Simulation summary

Calculations on beta-FeB [Pnma] with rVV10 yield an isotropic modulus of rigidity of 141 GPa, an E (polycrystalline average) of 364 GPa, an effective isotropic Poisson ratio of 0.290, an elastic constant C11 of 378 GPa, an elastic constant C12 of 243 GPa and an elastic constant C13 of 194 GPa. As measured, it has a Young's modulus of 343 GPa (298 K) and a Poisson's ratio of 0.15.
Calculations on half-Heusler LiCdP with PBEsol yield a cell volume per atom of 18 A^3/atom.
Calculations on AlB2-type magnesium diboride [P6/mmm] with r2SCAN yield a cell volume per atom of 10 A^3/atom. In the lab, it shows a volume of 9.68 Å³/atom (diffraction).
With vdW-DF3-opt2, we obtain for BiCuOSe [P4/nmm] an elastic constant C33 of 96.3 GPa, an elastic constant C44 of 29.7 GPa and an elastic constant C66 of 42.7 GPa.
With vdW-DF3-opt2, we obtain for A15 niobium-germanium [Pm3̄n] a lattice parameter along the a axis of 5.129 angstrom. Experimentally, it has a = 5.143 Å (A15, CVD, unirradiated, about 76 at% Nb, X-ray diffraction).
Calculations on NbFeSb [F-43m] with revPBE+D3 yield a ΔHf of -0.4 eV per atom.
With optB86b-vdW, we obtain for cubic zinc sulphide (remark: without LO-TO splitting) a top zone-centre optical mode of 270 1/cm. Experimentally, it has a highest zone-centre phonon of 277 cm⁻¹ (Raman scattering at room temperature).
Calculations on farringtonite Mg3(PO4)2 [P21/c] with optB86b-vdW yield a lattice parameter along the a axis of 5.110 angstrom, a b-axis length of 8.253 angstrom, a c lattice constant of 8.877 angstrom and a β angle of 121.19 deg. Experimentally, Mg3(PO4)2 (P21/c) has a = 10.215, b = 4.739, c = 5.907 Å (chopinite (Mg-sarcopside), Mg3(PO4)2-II, 298 K, P21/a setting, powder XRD, on the paper's own axes).
Calculations on spinel cadmium chromium selenide (single point on the r2SCAN geometry) with PBEsol (remark: on the structure from r²SCAN, of the electrons alone, at long wavelengths) yield a RI of 3.65 and a birefringence δ of 0.000. When CdCr2Se4 (Fd-3m) is measured, the refractive index is 3.02 (spinel, 298 K).
With HSE06, we obtain for TiAu₂ [I4/mmm] a spin moment per Ti atom of 0.80 μ_B.
Calculations on ilmenite NaBiO3 [R-3] with r2SCANh yield a ΔHf of -1.2 eV per atom.
With r2SCAN+rVV10, we obtain for Mn₅Si₃O₁₂ [Ia3̄d] an isotropic modulus of rigidity of 44.7 GPa, an E (polycrystalline average) of 123 GPa and an effective isotropic Poisson ratio of 0.376.
Calculations on half-Heusler TiCoSn with PBE+D3 yield a cell volume per atom of 17 A^3/atom. Experiment gives TiCoSn (F-43m) a volume of 18.08 Å³/atom (diffraction).
Calculations on LuNi2B2C [I4/mmm] with BLYP yield a cell volume per atom of 11 A^3/atom.
With r2SCAN, we obtain for PbVO₃Cl [Pnma] an atomisation energy per atom of 4.97 eV per atom.
Calculations on ZrIrSn [P6̄2c] with PBEsol yield a lattice parameter along the a axis of 7.315 angstrom. Experiment gives ZrIrSn (P-62c) a = 7.321, c = 7.322 Å (single crystal, single-crystal X-ray diffraction).